Computed values

- Mg2Sb2Se3SI2 [Cm]: DFT (PBEsol) ε_∞ (isotropic average) 9.700, direction-averaged n(0) 3.115
- In3BAsSb3 [Pm]: MACE-MPA-0 (machine-learned potential) E_f 0.13 eV/atom
- Cu2GaScTe4 (copper gallium scandium telluride) [I-4]: DFT-LDA computed band gap 0.63 eV
- orthorhombic BeSiN2 [Pna21], +0.8% biaxial strain in the (001) plane: r2SCAN meta-GGA volume per atom 8.4 Å³ per atom [measured: unstrained BeSiN2 (Pna21): volume 8.36 Å³/atom (diffraction)]
- intermetallic RhAu3 [Pm-3m]: r2SCAN meta-GGA compression modulus 176 GPa
- intermetallic Ta4RuCo [I422]: DFT (PBEsol) volume per atom 16.0 Å³ per atom
- Ni2CuSn [I4/mmm]: SCAN+rVV10 volume per atom 12.7 Å³ per atom [measured: Ni2CuSn (Fm-3m): volume 13.05 Å³/atom (diffraction)]
- CdTa2O6 (cadmium tantalum oxide) [C2/m]: r²SCAN+D3(BJ) volume per atom 13.2 Å³ per atom
- Ga2Se2S [Cm]: DFT-LDA m_e* 0.13 m_0
- MnRe3Ga4Si4 (manganese rhenium gallium silicide) [I4mm]: HSE06 hybrid DFT computed direct band gap 1.209 eV
- SnSi3Ge4 [P-43m]: DFT (PBEsol) volume per atom 22.9 Å³ per atom
- Pd3PtAg2S6 (palladium platinum silver sulfide) [P-3m1]: r2SCAN meta-GGA computed direct band gap 0.745 eV